Calculated properties

VCo3S4 [P-43m], on the lattice of VCo3Se4 by GGA-PBEsol -> lowest optical-branch frequency at the BZ center (negative for an imaginary mode) 121.0 cm-1
BaPbTe2 [R-3m, rhombohedral] by GGA-PBEsol -> Debye characteristic temperature from elastic data 170.6 K
K2NaSc3Se6 [Cm, monoclinic] by MACE-MPA-0+D3(BJ) (machine-learned potential) -> E_f -1.65 eV atom⁻¹
Ga4HgP4S [R3m, rhombohedral] by PET-OMAD-S (machine-learned potential) -> lowest optical-branch frequency at the BZ center (negative for an imaginary mode) 28.29 cm-1, direction-averaged lattice contribution to the thermal conductivity at 300 K 8.549 W/m-K, phonon thermal conductivity κph in the plane normal to c at 300 K 11.48 W/m-K, lattice thermal conductivity parallel to c (300 K) 2.693 W/m-K, average lattice thermal conductivity of the isotopically pure crystal at 300 K 8.928 W/m-K
CsRbHOCl [P1], +1.5% biaxial strain in the (001) plane, other dimensions held by GGA-PBEsol -> elastic strain energy 1.534 meV per atom, average in-plane normal stress (+ tensile, − compressive) 0.599 GPa
K3Tl2InI6 [Cm] by GGA-PBEsol -> hole conductivity effective mass (directional harmonic mean) 1.446 m0, GH 5.67 GPa, Young's modulus E in the Hill approximation 15.05 GPa, ω_max(Γ) of the simulation cell 111.0 cm-1, energy of mixing ΔE_mix (reference states: KTlI2 and KInI2, both in space group R3m) -0.010 meV per atom, Poisson's ratio νH in the Hill approximation 0.328
Be2SnGeAs4 [I-4], +2% biaxial strain in the (001) plane by HSE06 hybrid DFT (remark: without LO-TO splitting) -> highest-frequency Γ mode without LO–TO splitting 532 cm-1
MgSeTe2Zn2 [P3m1, trigonal], under uniaxial strain of +1.2% in the [0001] direction by r2SCAN meta-GGA -> average lateral strain -0.305 %
AsIn3P2 [Imm2, orthorhombic] by DFT-LDA -> GH 32.52 GPa, Young's modulus E in the Hill approximation 84.15 GPa, Poisson's ratio νH in the Hill approximation 0.294, theoretical Vickers hardness (Hv, empirical model) 4.910 GPa, longitudinal wave velocity of the polycrystalline aggregate 4.616 km s⁻¹
β-As2Te3 [R-3m, rhombohedral] by r²SCAN+D3(BJ) -> V/N 28.0 Å^3/atom; vs measured: As2Te3 (C2/m): volume 28.35 Å³/atom (300 K, diffraction)
Lu2C [P-3m1] by r2SCAN meta-GGA -> N(E) within ~0.2 eV of EF 0.612 states/eV per atom, mean Fermi velocity ⟨vF⟩ 2.460 10⁵ m/s, direction-averaged Drude plasma frequency 2.455 eV, ħω_p,ab 2.729 eV, intraband plasma frequency ωp (E ∥ c) 1.785 eV, direction-averaged ρλ 24.88 10⁻¹⁶ Ω m²
B3N2P [Imm2, orthorhombic], (100)-plane biaxial strain: +3.6%, cell clamped out of plane by BLYP -> theoretical Eg 1.19 eV
Ag2TeI4 [I4/m], +1.6% biaxial strain in the (100) plane by MACE-MPA-0 (machine-learned potential) (remark: without LO-TO splitting) -> highest-frequency Γ mode without LO–TO splitting 130 cm-1
Ba2CdO6W [I4/m, tetragonal] by MS-PBEl -> E_f -2.31 eV atom⁻¹
Zn5S4Te [R3m], at 4.5 GPa by r2SCAN meta-GGA -> theoretical Eg 0.83 eV
Ag3AuSeTe [R3, rhombohedral], biaxial ε∥ = -0.8%, (0001) plane by HSE06 hybrid DFT -> theoretical Eg 0.95 eV